DFT-PBEsol predicts that SnSiO4 in Cmmm (+0.8% uniaxial strain along [100]) has a strain-induced change in total energy of 0.706 meV per atom and a stress along the uniaxial loading direction (positive for tension) of 3.197 GPa. In the lab, CdTe (P63mc) shows a band gap of 1.47 eV (film, UV-Vis absorption). B3LYP gives wurtzite cadmium telluride (started as wurtzite) a computed smallest direct gap of 1.655 eV. DFT-PBEsol predicts that delafossite copper indium oxide (-1% biaxial strain in the (0001) plane) has a frequency of the lowest Γ-point optical mode (negative values denote imaginary frequencies) of 125.1 1/cm. DFT-PBEsol gives Cu<sub>2</sub>InGaO<sub>4</sub> in P-3m1, trigonal a C33 of 413.9 GPa, a C44 of 22.59 GPa, a Hill-averaged Poisson ratio of 0.364, a v<sub>L</sub> (polycrystal) of 5.669 km s⁻¹, a transverse wave speed c<sub>T</sub> in a polycrystalline solid of 2.621 km s⁻¹ and a θ<sub>D</sub> from elastic constants of 380.8 K. DFT-PBE gives a 2D sheet of GeSnI<sub>4</sub> (-1.5% biaxial strain in its plane) a mean distance to the closest neighbouring atom of 3.069 Å, a separation of the outermost nuclei along the surface normal of 3.725 Å, a minimum first-shell distance around Ge of 3.044 Å and a distance from Ge to its farthest first-shell neighbor of 3.046 Å. DFT-r2SCAN predicts that SnPbHf2O6 in Amm2 (+2% biaxial strain in the (010) plane, other dimensions held) (remark: doubtful) has a strain-induced change in total energy of 10.35 meV per atom. MACE-MPA-0 (machine-learned potential) predicts that Mg<sub>2</sub>GeSnN<sub>4</sub> in Pc, monoclinic (-1% biaxial strain in the (001) plane) has a strain-induced change in total energy of 1.896 meV per atom and a mean in-plane stress (negative in compression) of -2.296 GPa. DFT-PBEsol gives Al<sub>2</sub>TaNbO<sub>8</sub> in Cm, monoclinic (-4.5% uniaxial strain along [010]) a unit-cell parameter a of 12.41 Å, a b-axis length of 3.607 Å, a unit cell dimension c of 6.525 Å, a density ρ of 5.460 g/cm^3, a mean distance to the closest neighbouring atom of 1.847 Å and a minimum first-shell distance around Ta of 1.814 Å. DFT-r2SCAN predicts that Fe<sub>2</sub>Pt<sub>3</sub>Ni<sub>3</sub> in Pmmm, orthorhombic has a magnetization M of 1.28 Bohr magnetons per atom. DFT-PBEsol gives IrPtNi<sub>2</sub>Si<sub>4</sub> in Pm, monoclinic (-1.2% biaxial strain in the (100) plane) a unit-cell parameter a of 5.295 Å, a b-axis length of 3.407 Å, a unit cell dimension c of 5.811 Å, a density ρ of 9.773 g/cm^3, a mean distance to the closest neighbouring atom of 2.324 Å and a minimum first-shell distance around Ni of 2.269 Å. PBE0@PBE predicts that AsGa<sub>3</sub>N<sub>4</sub> in P3m1, trigonal has a computed smallest direct gap of 1.791 eV. Stillinger-Weber (force field) gives Hg3S2Se in Imm2 (on the lattice of Cd3S2Se) a bulk modulus of 65 GPa. PET-OMat-S (machine-learned potential) gives Ag<sub>3</sub>Au<sub>3</sub>GaSb in R3m, rhombohedral a cell volume per atom of 19.0 Å³/atom. Experiment gives RhTe (P63/mmc) a volume of 19.51 Å³/atom (diffraction). PET-OMAD-S (machine-learned potential) gives rhodium monotelluride in P6<sub>3</sub>mc, hexagonal a cell volume per atom of 23.4 Å³/atom. PBE+D3(BJ) gives Cd2Sb2Te5 in P-3m1 a unit-cell parameter a of 4.284 Å, a unit cell dimension c of 16.60 Å, a density ρ of 6.964 g/cm^3 and a mean distance to the closest neighbouring atom of 2.994 Å. PBE+D3(BJ) predicts that AgAuTe in Fddd, orthorhombic has a cell volume per atom of 26.2 Å³/atom. As measured, PbTiO3 (distorted CaTiO3 type, P4mm) has a formation enthalpy of -286.5 kcal/mol (298 K). DFT-r2SCAN gives cubic lead titanate in Pm-3m, cubic (started as Pm-3m) (remark: doubtful: it includes the strain energy of another functional's geometry) an E<sub>f</sub> of -2.50 eV/atom. HSE06@PBE gives HfSnGe<sub>2</sub>O<sub>8</sub> in I-4, tetragonal (+0.8% uniaxial strain along [001]) a computed band gap of 4.17 eV. WC predicts that dinickel germanide in P6<sub>3</sub>/mmc, hexagonal (+1% biaxial strain in the (0001) plane) has an electronic density of states near the Fermi level (within about 0.2 eV) of 0.617 states/eV per atom, a strain-induced change in total energy of 2.828 meV per atom and a mean in-plane stress (negative in compression) of 3.764 GPa. DFT-PBEsol predicts that SrCoSO<sub>2</sub> in P4/mmm, tetragonal (remark: doubtful: it includes the strain energy of another functional's geometry) has an E<sub>f</sub> of -1.22 eV/atom. As measured, TiO2 (P42/mnm) has a formation enthalpy of -218 kcal/mol, or -3.151 eV/atom (rutile, 298 K). DFT-PBE gives rutile (titanium dioxide) (remark: doubtful: it includes the strain energy of another functional's geometry) an E<sub>f</sub> of -3.01 eV/atom. PET-MAD-S 1.6 (machine-learned potential) predicts that CsPbBr<sub>2</sub>Cl in P4/mmm, tetragonal (-1% biaxial strain in the (110) plane) (remark: without LO-TO splitting) has a highest Γ-point phonon frequency of 146 1/cm. Experimentally, unstrained CaTiO3 (Pnma) has a band gap of 3.51 eV (powder, 295 K, UV-vis). GW (G0W0@LDA) gives calcium titanate in Pm-3m, cubic (on the lattice of SrTiO3) a computed band gap of 3.34 eV. rev-vdW-DF2 predicts that GePbCSn in P3m1, trigonal (at 2 GPa) has a unit-cell parameter a of 3.588 Å, a unit cell dimension c of 15.97 Å, a density ρ of 7.655 g/cm^3, a mean distance to the closest neighbouring atom of 2.439 Å, a minimum first-shell distance around C of 2.141 Å and a distance from C to its farthest first-shell neighbor of 2.264 Å.